Calculated properties

The (001) surface of Cd2P3I (C2/c) (3.7 Å film) was studied in revPBE, where its calculated band gap equals 1.3 eV. Experiment gives bulk Cd2P3I (C2/c) a band gap of 1.74 eV (powder). Within DFT-PBEsol, a (11-20)-oriented slab of magnesium telluride (ca. 9 Å thick) is found to have a calculated band gap of 2.7 eV. α-tungsten diphosphide was studied in DFT-PBEsol, where its calculated band gap equals 0.0 eV. Experiment gives WP2 (Cmc21) a band gap of 0 eV (a metal, no gap). WMoS2Se2 (P-6m2, no. 187) was studied in GFN1-xTB (tight binding) (remark: doubtful: it relaxed to a cell whose proportions differ from the given one's by over 8%), where its calculated band gap equals 1.4 eV. In the lab, WMoS2Se2 (alloy, P63/mmc) shows an optical gap of 1.74 eV (nanostructure, UV-Vis absorbance). In3GaO6 (R3, no. 146) was studied in HSE06@PBE, where its calculated band gap equals 2.6 eV. Within HSEsol, the (100) facet of hafnium titanate (I-4m2, no. 119) (thickness t = 7.8 Å) is found to have a calculated band gap of 4.6 eV. Measurements on HfTiO4 (orthorhombic, Pbcn) find an optical gap of 3.42 eV (film, as deposited, indirect allowed transition, XPS Hf:Ti 0.48:0.52, optical absorption). The (001) surface of SnS2 (Fd-3m) (10.5 Å film) was studied in DFT (LDA), where its calculated band gap equals 0.7 eV. Measurements on bulk SnS2 (2H) find a band gap of 2.18 eV. Within SCAN, InGa3AsPSb2 (Cm, no. 8) (remark: doubtful: so small a gap may close between the k-points) is found to have a calculated band gap of 0.0 eV.